Simulation summary

SevenNet-l3i5 (machine-learned potential) run on CsBiZr2O6 in P4/mmm finished: Voigt–Reuss–Hill shear modulus = 66.23 GPa, modulus of elasticity (Hill average) = 172.4 GPa, elastic stiffness coefficient c11 = 244.3 GPa, elastic stiffness coefficient c12 = 93.62 GPa, elastic stiffness coefficient c13 = 81.70 GPa, elastic stiffness coefficient c33 = 305.5 GPa
SevenNet-l3i5 (machine-learned potential) run on Pb3Ge5 in P3m1 (remark: doubtful: it relaxed to a cell whose proportions differ from the given one's by over 8%) finished: Voigt–Reuss–Hill shear modulus = 8.02 GPa, modulus of elasticity (Hill average) = 22.78 GPa, elastic stiffness coefficient c11 = 57.30 GPa, elastic stiffness coefficient c12 = 35.18 GPa, elastic stiffness coefficient c13 = 44.83 GPa, elastic stiffness coefficient c33 = 81.35 GPa
PBE run on Al2 Ru1 in #139 finished: Voigt–Reuss–Hill shear modulus = 122.1 GPa, modulus of elasticity (Hill average) = 294.3 GPa, elastic stiffness coefficient c11 = 286.0 GPa, elastic stiffness coefficient c12 = 107.7 GPa, elastic stiffness coefficient c13 = 108.4 GPa, elastic stiffness coefficient c33 = 276.1 GPa
PBEsol run on Cd2 F6 Zn1 in #164 finished: Voigt–Reuss–Hill shear modulus = 22.60 GPa, modulus of elasticity (Hill average) = 63.53 GPa, elastic stiffness coefficient c11 = 133.4 GPa, elastic stiffness coefficient c12 = 94.33 GPa, elastic stiffness coefficient c13 = 102.7 GPa
PET-MAD-S 1.6+D3(BJ) (machine-learned potential) run on Al10 As1 P8 Sb1 in #6 finished: Voigt–Reuss–Hill shear modulus = 43.59 GPa, modulus of elasticity (Hill average) = 109.9 GPa, ν (Hill average) = 0.261, Vickers hardness (empirical model) = 6.582 GPa, polycrystalline longitudinal sound velocity = 6.943 km s⁻¹, polycrystalline transverse sound velocity = 3.951 km s⁻¹
PET-OMat-S (machine-learned potential) run on PtCu3Al8 in C222 finished: Voigt–Reuss–Hill shear modulus = 20.77 GPa, modulus of elasticity (Hill average) = 58.35 GPa, ν (Hill average) = 0.405, polycrystalline longitudinal sound velocity = 4.892 km s⁻¹, polycrystalline transverse sound velocity = 1.957 km s⁻¹, θ_D^el = 265.6 K
Stillinger-Weber (force field) run on ordered ZnS0.8Se0.2 in #160 finished: Voigt–Reuss–Hill shear modulus = 27.11 GPa, modulus of elasticity (Hill average) = 73.33 GPa, elastic stiffness coefficient c11 = 117.8 GPa, elastic stiffness coefficient c12 = 63.86 GPa, elastic stiffness coefficient c13 = 63.38 GPa, elastic stiffness coefficient c33 = 130.0 GPa
SevenNet-l3i5 (machine-learned potential) run on Fe1 Na1 O6 Sc2 in #148 finished: Voigt–Reuss–Hill shear modulus = 34.48 GPa, modulus of elasticity (Hill average) = 88.11 GPa, elastic stiffness coefficient c11 = 144.4 GPa, elastic stiffness coefficient c12 = 63.88 GPa, elastic stiffness coefficient c13 = 16.12 GPa, elastic stiffness coefficient c33 = 125.2 GPa
SevenNet-0 (machine-learned potential) run on Sc2Al2C2Ge in R3m finished: Voigt–Reuss–Hill shear modulus = 16.43 GPa, modulus of elasticity (Hill average) = 46.84 GPa, elastic stiffness coefficient c11 = 117.7 GPa, elastic stiffness coefficient c12 = 110.6 GPa, elastic stiffness coefficient c13 = 70.28 GPa, elastic stiffness coefficient c33 = 214.8 GPa
PET-OMAD-S+D3(BJ) (machine-learned potential) run on zinc selenide in #180 finished: Voigt–Reuss–Hill shear modulus = 35.58 GPa, modulus of elasticity (Hill average) = 92.48 GPa, ν (Hill average) = 0.300, polycrystalline longitudinal sound velocity = 4.489 km s⁻¹, polycrystalline transverse sound velocity = 2.401 km s⁻¹, θ_D^el = 297.0 K [observed: ZnSe (F-43m): shear modulus = 29.1 GPa, Young's modulus = 70 GPa (CVD material), longitudinal speed of sound = 4.58 km/s, transverse speed of sound = 2.46 km/s, Debye temperature = 273 K; ZnSe (sphalerite, F-43m): Poisson's ratio = 0.28 (CVD material)]
PBEsol run on O9 Pb3 Sn1 Ti2 in #25 finished: Voigt–Reuss–Hill shear modulus = 35.25 GPa, modulus of elasticity (Hill average) = 95.56 GPa
PET-OMAD-S (machine-learned potential) run on N5 Sc3 Y2 in #139 finished: Voigt–Reuss–Hill shear modulus = 140.5 GPa, modulus of elasticity (Hill average) = 334.3 GPa, elastic stiffness coefficient c11 = 364.2 GPa, elastic stiffness coefficient c12 = 91.81 GPa, elastic stiffness coefficient c13 = 82.73 GPa, elastic stiffness coefficient c33 = 372.7 GPa
MACE-MPA-0 (machine-learned potential) run on Ta3Nb3Sn2 in R32 finished: Voigt–Reuss–Hill shear modulus = 63.97 GPa, modulus of elasticity (Hill average) = 168.8 GPa, elastic stiffness coefficient c11 = 236.1 GPa, elastic stiffness coefficient c12 = 108.7 GPa, elastic stiffness coefficient c13 = 119.2 GPa, elastic stiffness coefficient c33 = 232.0 GPa
PET-MAD-S 1.6+D3(BJ) (machine-learned potential) run on In3Al4P5As2 in Cm finished: Voigt–Reuss–Hill shear modulus = 37.78 GPa, modulus of elasticity (Hill average) = 96.38 GPa, ν (Hill average) = 0.276, Vickers hardness (empirical model) = 5.704 GPa, polycrystalline longitudinal sound velocity = 5.580 km s⁻¹, polycrystalline transverse sound velocity = 3.105 km s⁻¹
LDA run on In2AlSb3 in P3m1 finished: Voigt–Reuss–Hill shear modulus = 25.39 GPa, modulus of elasticity (Hill average) = 64.98 GPa, elastic stiffness coefficient c11 = 87.44 GPa, elastic stiffness coefficient c12 = 32.42 GPa, elastic stiffness coefficient c13 = 27.36 GPa
MACE-MPA-0+D3(BJ) (machine-learned potential) run on ordered InAs0.75P0.25 in #215 finished: Voigt–Reuss–Hill shear modulus = 22.22 GPa, modulus of elasticity (Hill average) = 59.53 GPa, elastic stiffness coefficient c11 = 78.04 GPa, elastic stiffness coefficient c12 = 53.68 GPa, elastic stiffness coefficient c44 = 33.21 GPa, ν (Hill average) = 0.340
GFN1-xTB (tight binding) run on ordered AlP0.25As0.75 in #25 finished: Voigt–Reuss–Hill shear modulus = 30.48 GPa, modulus of elasticity (Hill average) = 79.56 GPa, ν (Hill average) = 0.305, Vickers hardness (empirical model) = 4.602 GPa, polycrystalline longitudinal sound velocity = 5.572 km s⁻¹, polycrystalline transverse sound velocity = 2.950 km s⁻¹
MACE-MPA-0 (machine-learned potential) run on Pt3Ag in Pm-3m finished: Voigt–Reuss–Hill shear modulus = 58.55 GPa, modulus of elasticity (Hill average) = 159.0 GPa, elastic stiffness coefficient c11 = 235.6 GPa, elastic stiffness coefficient c12 = 161.5 GPa, elastic stiffness coefficient c44 = 79.58 GPa, ν (Hill average) = 0.358
PBEsol run on Ba2 O6 Sn1 Zr1 in #225 finished: Voigt–Reuss–Hill shear modulus = 94.91 GPa, modulus of elasticity (Hill average) = 237.5 GPa, elastic stiffness coefficient c11 = 299.4 GPa, elastic stiffness coefficient c12 = 88.98 GPa, elastic stiffness coefficient c44 = 88.61 GPa
PET-OMat-S (machine-learned potential) run on V2PbGe in Pmmm finished: Voigt–Reuss–Hill shear modulus = 40.53 GPa, modulus of elasticity (Hill average) = 108.4 GPa, ν (Hill average) = 0.337, polycrystalline longitudinal sound velocity = 4.254 km s⁻¹, polycrystalline transverse sound velocity = 2.110 km s⁻¹, θ_D^el = 272.0 K
MACE-MPA-0 (machine-learned potential) run on Bi1 I1 Na1 Y1 in #123 finished: Voigt–Reuss–Hill shear modulus = 17.82 GPa, modulus of elasticity (Hill average) = 45.84 GPa, elastic stiffness coefficient c11 = 67.44 GPa, elastic stiffness coefficient c12 = 39.72 GPa, elastic stiffness coefficient c13 = 15.20 GPa, elastic stiffness coefficient c33 = 55.39 GPa
MEAM (force field) run on Al4 Co3 in #12 (remark: doubtful: it relaxed to a cell whose proportions differ from the given one's by over 8%) finished: Voigt–Reuss–Hill shear modulus = 54.97 GPa, modulus of elasticity (Hill average) = 142.3 GPa
SevenNet-l3i5 (machine-learned potential) run on O8 Sn1 Zn6 in #225 finished: Voigt–Reuss–Hill shear modulus = 48.97 GPa, modulus of elasticity (Hill average) = 131.5 GPa, elastic stiffness coefficient c11 = 181.1 GPa, elastic stiffness coefficient c12 = 117.7 GPa, elastic stiffness coefficient c44 = 65.53 GPa, ν (Hill average) = 0.342
MACE-MPA-0 (machine-learned potential) run on Ca4 O1 P1 Sb1 in #38, Amm2-ordered, unlike-pair fraction 67% finished: Voigt–Reuss–Hill shear modulus = 32.31 GPa, modulus of elasticity (Hill average) = 79.88 GPa, maximum phonon frequency at Γ (simulation cell) = 421.2 1/cm, relative energy E_rel (reference: I4mm ordering) = 16.43 meV/atom
PBEsol run on ordered Si0.5Ge0.5 in #8 finished: Voigt–Reuss–Hill shear modulus = 55.73 GPa, modulus of elasticity (Hill average) = 136.2 GPa, ν (Hill average) = 0.222, Vickers hardness (empirical model) = 8.415 GPa, polycrystalline longitudinal sound velocity = 6.327 km s⁻¹
PBE+D3(BJ) run on Br1 N1 Zn2 in #156 finished: Voigt–Reuss–Hill shear modulus = 16.27 GPa, modulus of elasticity (Hill average) = 43.90 GPa, elastic stiffness coefficient c11 = 133.4 GPa, elastic stiffness coefficient c12 = 55.75 GPa, elastic stiffness coefficient c13 = 13.21 GPa, elastic stiffness coefficient c33 = 58.53 GPa
PBE run on WO3 in P4/nmm finished: Voigt–Reuss–Hill shear modulus = 90.86 GPa, modulus of elasticity (Hill average) = 228.2 GPa, total-energy difference E − E_P-421m = 3.99 meV/atom, ν (Hill average) = 0.256, polycrystalline longitudinal sound velocity = 6.421 km s⁻¹
PET-MAD-S 1.6 (machine-learned potential) run on diamond-cubic Ge in Fd-3m finished: Voigt–Reuss–Hill shear modulus = 35.94 GPa, modulus of elasticity (Hill average) = 89.88 GPa, elastic stiffness coefficient c11 = 95.34 GPa, elastic stiffness coefficient c12 = 42.37 GPa, elastic stiffness coefficient c44 = 44.09 GPa, ν (Hill average) = 0.250 [observed: shear modulus = 55.7 GPa (isotropic average), Young's modulus = 131.6 GPa (isotropic aggregate from single-crystal elastic constants), C11 = 128.4 GPa (single crystal, 298 K, adiabatic), C12 = 48 GPa (single crystal, 300 K), C44 = 68 GPa (cubic), Poisson's ratio = 0.279]
PBE run on Ga2 P2 Sr1 in #194 finished: Voigt–Reuss–Hill shear modulus = 44.37 GPa, modulus of elasticity (Hill average) = 106.5 GPa, elastic stiffness coefficient c11 = 119.5 GPa, elastic stiffness coefficient c12 = 29.65 GPa, elastic stiffness coefficient c13 = 29.07 GPa
PET-OMat-S (machine-learned potential) run on ordered Mg0.5Hg0.5S in #123 finished: Voigt–Reuss–Hill shear modulus = 31.68 GPa, modulus of elasticity (Hill average) = 82.39 GPa, elastic stiffness coefficient c11 = 115.6 GPa, elastic stiffness coefficient c12 = 42.72 GPa, elastic stiffness coefficient c13 = 48.69 GPa, elastic stiffness coefficient c33 = 107.8 GPa
PET-OMat-S+D3(BJ) (machine-learned potential) run on Hg2 Se3 Zn1 in #119 finished: Voigt–Reuss–Hill shear modulus = 16.65 GPa, modulus of elasticity (Hill average) = 45.13 GPa, elastic stiffness coefficient c11 = 78.80 GPa, elastic stiffness coefficient c12 = 29.30 GPa, elastic stiffness coefficient c13 = 46.34 GPa, elastic stiffness coefficient c33 = 66.29 GPa
PBE run on K1 S2 Sb1 in #166 finished: Voigt–Reuss–Hill shear modulus = 23.98 GPa, modulus of elasticity (Hill average) = 59.96 GPa, elastic stiffness coefficient c11 = 77.67 GPa, elastic stiffness coefficient c12 = 20.58 GPa, elastic stiffness coefficient c13 = 24.41 GPa